Simulation summary

We ran DFT (PBEsol) on BaLaTi₂N₅ (space group P4/mmm) and found that its density of states within about 0.4 eV of the Fermi level is 0.498 states/eV per atom.
We ran HSE06+D3(BJ) on Hf2PtS6 (space group P-3m1) and found that its calculated widest gap near the Fermi level is 1.436 eV and its calculated gap between filled and empty levels is 1.436 eV.
We ran rVV10 on a sheet of Zr4TaS10 (space group C2/m) (1 layer) and found that its cleavage energy is 0.39 J/m².
We ran PET-OMat-S (machine-learned potential) on SrSbH (space group P1) and found that its volume is 25.9 Å³ per atom.
When the Ca₅Pb₃(101̄1) surface (space group P6₃/mcm) (thickness t = 13.0 Å) is calculated with HSE12s, the density of states within about 0.2 eV of the Fermi level is 0.376 states/eV per atom.
We ran DFT (PBEsol) on ordered OsSi₀.₅Ge₀.₅ (space group P2₁) and found that its bulk modulus is 219 GPa.
We ran DFT (PBEsol) on a nitrogen-for-oxygen substitution (6-fold site) in Rb₂LaNb₂O₇Cl (space group P4/mmm) (doped with 7.14% nitrogen) and found that its net spin moment of the cell is 1 μB.
We ran DFT (PBEsol) on a copper-for-nickel substitution (site 1 of 4) in MgSc₃Ni₈ (space group Cm) (1 in every 24 substituted) and found that its substitution energy is 0.31 eV.
We ran DFT (r2SCAN) on Mn substituting for Ni (next to 6 Fe and 6 Ni) in Fe2Ni7 (space group P-31m) (1 in 21) and found that its density of states within about 0.4 eV of the Fermi level is 0.882 states/eV per atom, its spin polarisation near the Fermi level is -66.57 %, its net spin moment of the cell is 34.84 μB and its largest spin moment on one atom is 3.471 μB.
We ran r2SCAN+D3(BJ)-ATM on MgLa2MoO6 (space group R-3) and found that its density of states within about 0.4 eV of the Fermi level is 0.306 states/eV per atom, its spin polarisation near the Fermi level is 100 % and its largest spin moment on one atom is 1.207 μB.
We ran HSE03 on the TiNb₂Mo₃(010) surface (space group Cmm2) (thickness t = 11.3 Å) and found that its density of states within about 0.2 eV of the Fermi level is 0.985 states/eV per atom.
We ran DFT (PBEsol) on a neutral tungsten-site vacancy (site 1 of 3) in ordered Ta₀.₂Nb₀.₈W (space group P4/mmm) (40-atom supercell) and found that its density of states within about 0.4 eV of the Fermi level is 0.753 states/eV per atom.
When Hf₃MnPd₂ (space group P4mm) is calculated with hybrid DFT (HSE06), the density of states within about 0.4 eV of the Fermi level is 0.503 states/eV per atom, the spin polarisation near the Fermi level is -9.47 % and the largest spin moment on one atom is 4.141 μB.
When GaAs (space group P4₂/mnm) is calculated with DFT (PBEsol), the elastic constant C44 is 31.19 GPa, the Poisson's ratio (Hill average) is 0.324, the Vickers hardness (empirical estimate) is 3.895 GPa, the longitudinal speed of sound in a polycrystal is 4.482 km/s, the transverse speed of sound in a polycrystal is 2.286 km/s and the elastic Debye temperature is 263.2 K. When GaAs (F-43m) is measured, the Poisson's ratio is 0.24, the Knoop hardness is 750 kgf/mm² (50 g load), the longitudinal speed of sound is 5.24 km/s and the transverse speed of sound is 3.35 km/s (single crystal, 300 K, piezoelectrically active shear mode). When GaAs (zinc blende, F-43m) is measured, the Debye temperature is 348 K (from elastic constants).
When ordered TaTe₀.₇₅S₁.₂₅ (space group Pm) is calculated with rev-vdW-DF2, the mean distance from S to its 3 nearest neighbours is 2.467 Å and the mean distance from Te to its 3 nearest neighbours is 2.820 Å.
We ran hybrid DFT (HSE06) on a neutral gold-site vacancy in AgAuS₂ (space group C2/m) (36-atom supercell) and found that its calculated widest gap near the Fermi level is 0.334 eV and its calculated gap between filled and empty levels is 0.000 eV.
We ran DFT (PBEsol) on a hafnium-for-strontium substitution in SrZn₄Ge₃ (space group P4/mmm) (doped with 12.5% hafnium) and found that its density of states within about 0.4 eV of the Fermi level is 0.238 states/eV per atom.
We ran DFT (PBEsol) on the (001) surface of NbMo2 (space group I4/mmm) (4.8 Å film) and found that its density of states within about 0.2 eV of the Fermi level is 2.050 states/eV per atom.
When SrAu₂Al₂ (space group I4/mmm) is calculated with MACE-MPA-0 (machine-learned potential), the volume is 21.9 Å³ per atom.
We ran DFT-LDA on an indium-for-zinc substitution in NiZnAs (space group F4̄3m) (1 in every 8 substituted) and found that its density of states within about 0.4 eV of the Fermi level is 0.382 states/eV per atom.
When the (110) surface of MgSnBi2 (space group I-42d) (14.2 Å film) is calculated with hybrid DFT (HSE06), the calculated smallest direct gap is 0.675 eV.
When B2 PtAl is calculated with DFT (PBEsol), the volume is 14.3 Å³ per atom.
We ran DFT-LDA on Co₃Ni (space group P6₃/mmc) and found that its density of states within about 0.2 eV of the Fermi level is 0.719 states/eV per atom, its spin polarisation near the Fermi level is -52.94 % and its largest spin moment on one atom is 1.568 μB.
When MgTi2C (space group R-3m) is calculated with hybrid DFT (HSE06), the calculated band gap is 0.00 eV.
We ran DFT (r2SCAN) on BaB₆ (space group Pm3̄m) and found that its volume is 11.1 Å³ per atom. When BaB6 (Pm-3m) is measured, the volume is 11.11 Å³/atom (diffraction).
When Ti₃Se₄ (space group C2/m) is calculated with DFT (r2SCAN), the volume is 19.6 Å³ per atom.
We ran DFT (PBEsol) on the InGa₂As₂Sb(100) surface (space group Imm2) (thickness t = 6.3 Å) and found that its ionization potential is 4.79 eV.
We ran rVV10 on ThOHCl (space group R3̄m) and found that its lowest optical phonon at the zone centre (negative if imaginary) is 64.82 cm⁻¹.
When a gallium-for-mercury substitution (site 1 of 2) in MgCd₃Hg₂Te₆ (space group P1) (1 in every 4 substituted) is calculated with SevenNet-0 (machine-learned potential), the substitution energy is -0.30 eV.
When Nb₄Mn₃Fe (space group Pmmm) is calculated with DFT (PBEsol), the lattice constant a is 3.031 Å, the lattice constant b is 4.283 Å and the lattice constant c is 8.542 Å.
We ran TASK on a sheet of Hf3TiS4Se4 (space group Pm) (2 layers) and found that its ionization potential is 6.09 eV.
We ran PBEsol+DMFT on L12 VPt₃ and found that its largest lasting moment of a d shell in the paramagnet is 1.297 μB, its largest instantaneous moment of a d shell is 2.191 μB and its mass enhancement of the quasiparticles is 2.038.